Computed values

PBE0@PBE run on Al3SbAs2O12 in No. 5, constrained to the Al3As2PO12 lattice finished: calculated band gap = 5.82 eV
LDA+SOC run on WMoTe4 in P-6m2 finished: volume = 24.0 Å³/atom
PBE run on Pd2TeSe3 in P21 finished: density of states within about 0.4 eV of the Fermi level = 0.564 states/eV per atom
r²SCAN run on Ti2NbN3 in No. 71, +2.25% isotropic strain within the (001) plane finished: calculated band gap = 0.00 eV
GW (G₀W₀@PBE) run on K2PtC2 in No. 164 finished: calculated band gap = 1.58 eV
PBE+U run on K4Mn3O6 in No. 2 finished: volume = 19.1 Å³/atom
PBE run on ordered Na0.5Li0.5Ta0.5Nb0.5O3 in No. 146, +3.6% isotropic strain within the (0001) plane (remark: doubtful: the result may have an error that comes from the set-up or the analysis) finished: electron effective mass = 1.15 m_e
PBEsol run on YFO (YFeO3) in No. 221 finished: density = 6.231 g/cm³, mean distance to the nearest neighbour = 2.013 Å, lattice constant a = 3.717 Å, mean distance from the Y site to its 12 nearest neighbours = 2.628 Å [measured: YFeO3 (perovskite, Pnma): density = 5.667 g/cm³ (from unit-cell volume)]
PBEsol run on Al2NP in No. 160, -3% [1-100] uniaxial strain finished: mean transverse strain = 0.792 %
MACE-MPA-0 (machine-learned potential) run on stannous selenide (SnSe) in No. 194 (remark: doubtful: it includes the strain energy of another functional's geometry) finished: energy relative to the Pnma structure = 48.41 meV/atom
HSE06 run on ordered In0.5Al0.5Sb in No. 115 finished: calculated band gap = 1.38 eV
PBE+D3(BJ) run on hafnium(IV) selenide (HfSe2) in No. 194 (remark: doubtful) finished: density of states within about 0.2 eV of the Fermi level = 0.153 states/eV per atom
PBE+SOC run on MnZn in No. 221 finished: density of states within about 0.2 eV of the Fermi level = 0.488 states/eV per atom, mean Fermi velocity = 3.096 10⁵ m/s, largest spin moment on one atom = 2.763 μB [measured: Mn0.50Zn0.50 (alloy, β1, CsCl type, Pm-3m): ordered moment = 3.4 μB (for Mn, canted, total Mn moment, neutron diffraction)]
PBEsol run on MgZn in P63/mmc finished: lattice constant a = 5.224 Å, lattice constant c = 8.864 Å, density = 4.266 g/cm³, mean distance to the nearest neighbour = 2.741 Å, shortest distance from Mg to its first shell of neighbours = 2.706 Å, longest distance from Mg to its first shell of neighbours = 3.248 Å
PET-MAD-S 1.6 (machine-learned potential) run on cassiterite (tin(IV) oxide) finished: elastic constant C44 = 98.69 GPa, Poisson's ratio (Hill average) = 0.290 [measured: C44 = 103.1 GPa (cassiterite (rutile structure), 298 K), Poisson's ratio = 0.29 (single crystal, Voigt-Reuss-Hill average of ultrasonic elastic constants)]
vdW-DF-C09 run on Ge2SbAlSe5 in No. 156, -1.6% isotropic strain within the (0001) plane (remark: doubtful: the gap is so narrow that the bands may be crossed or inverted) finished: calculated band gap = 0.13 eV
SCAN run on La2CoCuSb4 in No. 115 (remark: doubtful: it includes the strain energy of another functional's geometry) finished: formation energy = -0.78 eV/atom
MACE-MPA-0 (machine-learned potential) run on Nb2AlNi in No. 25, P = 8 GPa finished: volume = 14.9 Å³/atom
r2SCAN0 run on BaSrTiSnO6 in No. 131 (remark: doubtful: it includes the strain energy of another functional's geometry) finished: energy relative to the I-4 order = -4.681 meV/atom
rSCAN run on LiPd2Pb in No. 225, constrained to the LiPd2Ge lattice finished: density of states within about 0.2 eV of the Fermi level = 0.331 states/eV per atom, mean Fermi velocity = 9.850 10⁵ m/s
PBE+U run on copper divanadate (Cu2V2O7) in No. 12 finished: largest spin moment on one atom = 0.660 μB [measured: Cu2V2O7 (Fdd2): ordered moment = 0.93 μB (for Cu, neutron diffraction)]
PBEsol run on natrite (disodium carbonate) (remark: doubtful) finished: hole mass (harmonic mean over directions) = 2.984 m_e
RPBE run on W4Se5Te3 in P3m1 finished: electron effective mass = 0.47 m_e
PBE run on zinc-blende scandium monophosphide finished: mean electronic relative permittivity = 8.127, long-wavelength refractive index (mean over directions) = 2.851, birefringence (extraordinary less ordinary index) = 0.000
PET-OMAD-S (machine-learned potential) run on HfTa3 in P-6m2 finished: formation energy = 0.25 eV/atom
PBE run on Co9HgTlPb in No. 107 finished: calculated gap between filled and empty bands at the mesh's k-points, which can be wider than the band gap (0 if under 0.1 eV) = 0.00 eV
HSE06@PBE run on SnMgO2 in No. 129 finished: calculated band gap = 2.78 eV
PBEsol run on titanium orthosilicate (TiSiO4) in No. 216, P = 1.5 GPa finished: lattice constant a = 7.875 Å, density = 1.903 g/cm³, mean distance to the nearest neighbour = 1.649 Å, mean distance from the Ti site to its 4 nearest neighbours = 1.790 Å
PBE run on bcc elemental iron finished: bulk modulus = 197 GPa [measured: bulk modulus = 170 GPa (α)]
revPBE+D3(BJ) run on Cu3Al5 in Pm finished: density of states within about 0.2 eV of the Fermi level = 0.300 states/eV per atom
PBE run on molybdenum (Mo) finished: volume = 15.8 Å³/atom [measured: volume = 15.58 Å³/atom (diffraction)]
GFN1-xTB (tight binding) run on ordered Sn0.1Si0.4Ge0.5 in No. 160, +2% biaxial (11-20) strain at constant perpendicular cell length (remark: doubtful: the k-mesh, or the interpolation on it, may be too coarse) finished: density of states within about 0.2 eV of the Fermi level = 0.062 states/eV per atom